Calculated properties

| Formula | Symmetry | Case | Theory | Remark | Result | expt. |
|---|---|---|---|---|---|---|
| epsilon-indium(II) selenide | P-6m2, No. 187 | - | HSE06 | - | computed largest gap near EF 1.170 eV; computed HOMO-LUMO energy gap ΔEHL 1.170 eV | band gap = 1.31 eV (4 K, near-band-edge photoluminescence peak) |
| SiCN2 | Pmn2_1, No. 31 | - | r2SCAN | - | average volume per atom 8.9 Å³ per atom | - |
| NbCo3Al2 | P4/mmm, No. 123 | germanium substitutional on aluminum, 1 in 8 | PBEsol | - | density of states within about 0.4 eV of the Fermi energy 0.567 states/eV per atom | - |
| Pt2AgB | P2_1/m, No. 11 | - | PBEsol | doubtful: it relaxed to a cell whose proportions differ from the given one's by over 8%; without LO-TO splitting | highest-frequency Γ mode without LO–TO splitting 623 cm^-1 | - |